DFT results

Task: estimate the GFN1-xTB (tight binding) result for Ga2AlAs3 in Imm2 (remark: without LO-TO splitting).
Answer: highest phonon wavenumber at q = 0 (without LO–TO splitting) 325 1/cm

Task: estimate the PET-OMat-S (machine-learned potential) result for AgCuPdSn in R3m.
Answer: formation energy -0.15 eV per atom

Task: estimate the r2SCAN+rVV10 result for Li2TaNbO6 in R-3.
Answer: electron band mass 0.66 m_0

Task: estimate the LAK result for FeNi in P4/mmm (same cell size and shape as FePt).
Answer: N(E) within ~0.2 eV of EF 0.927 states/eV per atom, spin polarisation in the vicinity of the Fermi level -70.78 % and maximum spin magnetic moment on a single atom 3.318 Bohr magnetons
Measurements on unstrained FeNi (alloy, Fm-3m) find an ordered moment of 2.6 μB (for Fe, neutron diffuse scattering).

Task: estimate the DFT-PBEsol result for HfZrTi2O8 in Pm (-1.5% uniaxial deformation along [010]).
Answer: average volume per atom 10.5 Å^3/atom

Task: estimate the DFT-r2SCAN result for Hf3ZrO8 in I-42m.
Answer: lattice parameter a 5.067 Å, lattice parameter c 10.42 Å, crystallographic density Dx 9.370 g/cm3 and mean NN distance 2.060 Å

Q: What does DFT-PBEsol give for titanium orthosilicate in Cmmm (under uniaxial strain of +2% in the [001] direction, other dimensions fixed)?
A: The E(ε) − E(0) is 6.198 meV/atom and the axial stress under uniaxial loading (tensile positive) is 10.82 GPa.

Task: estimate the DFT-r2SCAN result for a two-dimensional crystal of NbWTe4 (strained +1.5% along both in-plane axes).
Answer: electron work function 5.07 eV

Q: What does DFT-PBEsol give for InAlN2 in P3m1 (-0.75% uniaxial deformation along [0001])?
A: The softest optical mode frequency at q = 0 (negative if unstable) is 143.3 1/cm.

Q: What does r2SCAN+D4 give for wurtzite GaP in P63mc (+2.4% uniaxial strain along [11-20])?
A: The calculated lowest direct bandgap is 1.488 eV.
When GaP (wurtzite, P63mc) is measured, the band gap is 2.13 eV (nanostructure, 4 K).

Q: What does DFT-r2SCAN give for TaNbCN in Pm (+3% uniaxial deformation along [100])?
A: The longest N bond length in the first coordination shell is 2.195 Å and the average transverse strain is -1.069 %.

Q: What does PET-MAD-S 1.6 (machine-learned potential) give for GeSi3O8 in Immm (+1.5% biaxial strain in the (001) plane, other dimensions held)?
A: The E(ε) − E(0) is 9.286 meV/atom and the mean in-plane stress σ∥ (positive = tensile) is 11.65 GPa.

Task: estimate the DFT-PBEsol result for L11 NiCu (4.5 GPa).
Answer: lattice parameter a 2.455 Å, lattice parameter c 12.11 Å, crystallographic density Dx 9.639 g/cm3, mean NN distance 2.455 Å, shortest center-to-vertex distance in the Cu coordination polyhedron 2.455 Å and longest Cu bond length in the first coordination shell 2.466 Å

Q: What does DFT (LDA) give for face-centered cubic platinum?
A: The c44 is 87.40 GPa.
When it is measured, the C44 is 77 GPa (extrapolated to 0 K).

Q: What does MEAM (force field) give for CuCo7 in P4/mmm (biaxial ε∥ = -1%, (001) plane)?
A: The E(ε) − E(0) is 1.825 meV/atom and the mean in-plane stress σ∥ (positive = tensile) is -2.632 GPa.

Q: What does rigid-ion Morse (force field) give for GeSi2O6 in C2 (under uniaxial strain of +3% in the [100] direction, other dimensions fixed)?
A: The softest optical mode frequency at q = 0 (negative if unstable) is 121.0 1/cm.

Task: estimate the MACE-MPA-0 (machine-learned potential) result for AgSbSeTe in P3m1 (+2% (0001) biaxial strain, out-of-plane dimension fixed) (remark: without LO-TO splitting).
Answer: highest phonon wavenumber at q = 0 (without LO–TO splitting) 133 1/cm

Q: What does MACE-MPA-0 (machine-learned potential) give for Li2MnCoAs2 in P-4m2 (-1.6% uniaxial strain along [100])?
A: The average volume per atom is 14.9 Å^3/atom.

Q: What does DFT-HSE06 give for SnSi4C5 in P3m1 (-3% uniaxial deformation along [1-100])?
A: The calculated lowest direct bandgap is 3.079 eV.

Q: What does DFT-PBE give for Cd4SeTe3 in P-4m2?
A: The average volume per atom is 34.3 Å^3/atom.

Q: What does rev-vdW-DF2 give for FeNbSe4 in P-6m2 (+0.75% uniaxial deformation along [11-20])?
A: The calculated band gap is 0.00 eV.

Q: What does DFT-PBE give for Ba2ScTaO6 in Amm2 (+0.5% uniaxial deformation along [010])?
A: The E(ε) − E(0) is 0.187 meV/atom and the axial stress under uniaxial loading (tensile positive) is 1.015 GPa.

Q: What does DFT-PBEsol give for B2 NiMn in Pm-3m?
A: The crystallographic density Dx is 7.985 g/cm3, the mean NN distance is 2.485 Å, the lattice parameter a is 2.870 Å and the ⟨d⟩ from the Mn site to its 8 NNs is 2.485 Å.
Experiment gives it a = 2.97 Å (β, cubic, powder, precipitate isolated from aged Fe-Ni-Mn martensite, X-ray diffraction).

Task: estimate the PET-OMat-S (machine-learned potential) result for WMoCo6 in P-6m2.
Answer: c44 116.1 GPa